Computed values

RuPt2Zn (space group I-4m2)
functional: PBEsol
mean atomic volume: 14 Å3/atom

InGa2P3 (space group Pmm2)
functional: PBEsol
mean atomic volume: 22 Å3/atom

GaSb, under 4.5 GPa
functional: LDA
mean atomic volume: 26 Å3/atom

MgZn5S3Se3 (space group P3m1), -1.2% biaxial strain in the (0001) plane
functional: r2SCAN
mean atomic volume: 21 Å3/atom

HfTi2CuAu2Al3 (space group Amm2)
functional: SevenNet-0 (machine-learned potential)
mean atomic volume: 17 Å3/atom

InAlN2 (space group P3m1)
functional: HSE06
mean atomic volume: 13 Å3/atom

Ba2Cu3AgO4 (space group #12), under 3 GPa
functional: PBEsol
mean atomic volume: 16 Å3/atom

bct In
functional: r2SCAN
mean atomic volume: 26 Å3/atom
measured: volume = 26.02 Å³/atom (diffraction)